Simulation summary

According to r2SCAN with HSE06 band edges, N on C's site in 3C-SiC (F-43m) (in the growth that favours it most) (remark: further charges may be stable) has a defect formation energy at mid-gap of -0.22 eV. According to r2SCAN with HSE06 band edges, niobium substituting for molybdenum (NbMo) in Y<sub>2</sub>Mo<sub>3</sub>O<sub>12</sub> (P-42<sub>1</sub>m) (site 4e at 0.21 0.71 0.64) has a (0/1-) thermodynamic transition level above the valence band edge of 1.62 eV and a (0/1-) thermodynamic transition level below the conduction band edge of 3.40 eV. According to r2SCAN, an ordered Zr<sub>0.25</sub>Ti<sub>0.75</sub>Sb(01-12) slab (R3) (outermost layer half a layer of Sb, subsurface Sb and TiSb and, on the other side, outermost layer half a layer of Sb, subsurface TiSb) has an avg. surface energy γ<sub>s</sub> of 1.10 J/m² and a mean direction-averaged surface stress (tensile positive) of 2.2 N/m. According to HSE06, an antimony interstitial (Sb<sub>i</sub>) in ordered Ga<sub>0.2</sub>Al<sub>0.8</sub>Sb (Imm2) has a (1+/0) thermodynamic transition level above the valence band edge of 0.79 eV, a (1+/0) thermodynamic transition level below the conduction band edge of 0.81 eV, a (0/1-) thermodynamic transition level above the valence band edge of 0.83 eV and a (0/1-) thermodynamic transition level below the conduction band edge of 0.77 eV. At the r2SCAN with HSE06 band edges level, tellurium substituting for antimony (TeSb) in Tb<sub>3</sub>Cu<sub>3</sub>Sb<sub>4</sub> (I-43d) (remark: further charges may be stable; 4f levels left out) shows a (1+/0) thermodynamic transition level above the valence band edge of 0.57 eV and a (1+/0) thermodynamic transition level below the conduction band edge of 0.01 eV. According to r2SCAN, Be on Ga's site next to Zr on Ga's site in β-Ga2O3 (C2/m) has a (1+/0) thermodynamic transition level above the valence band edge of -0.02 eV. At the r2SCAN level, a LaNiPdSi<sub>2</sub>(101) slab (I-4m2) (outermost layer La, subsurface Ni) shows an E<sub>vac</sub> − E<sub>F</sub> of 1.98 eV. At the r2SCAN level, Ca2Cu6P5 (I4/mmm) shows a volume of 15.0 Å³ per atom. At the r2SCAN+rVV10 level, the (11-1) surface of VPS4 (C2/m) (ending in S over S, P and V) shows a m<sub>loc</sub> of the uppermost V sites of 1.64 μB. According to r2SCAN, the dilute limit of Cu doping in AlB2-type ZrB<sub>2</sub> (remark: it replaces B; with a chemical potential of -1.59 eV for the replaced atom) has an enthalpy of solution from the pure element of 0.87 eV. According to r2SCAN+rVV10, a random solid solution of Mg<sub>0.75</sub>Ag<sub>0.25</sub>Te (P6<sub>3</sub>mc) has a formation energy per atom of -0.69 eV per atom. According to HSE06, strontium substituting for silver (SrAg) in Ag<sub>2</sub>InAlO<sub>4</sub> (P-3m1) has a (1+/0) thermodynamic transition level above the valence band edge of 1.99 eV and a (1+/0) thermodynamic transition level below the conduction band edge of 0.06 eV. According to r2SCAN, the (111) surface of HgWO4 (C2/c) (ending in O over O and O) has an outward relaxation of surface O atoms relative to the slab center of 0.07 Å. At the r2SCAN+rVV10 level, a SiH(0001) slab (P-3m1) (outermost layer H, subsurface Si, from the bulk band edges) shows a valence band maximum below the vacuum level of 5.30 eV. According to r2SCAN, a Ca<sub>4</sub>O(PO<sub>4</sub>)<sub>2</sub>(100) slab (P2<sub>1</sub>) (outermost layer Ca (out of CaO), subsurface Ca, O (out of CaO), 2 O and O) has an outward relaxation of surface Ca atoms relative to the slab center of -0.49 Å. At the r2SCAN level, a CaSnO<sub>3</sub>(121) slab (Imma) (outermost layer 2 O, subsurface O, from the bulk band edges) shows a valence band maximum below the vacuum level of 6.83 eV. Measurements on CaSnO3 (Pnma) find an ionisation energy of 8.305 eV (film, 12 nm, in situ UPS).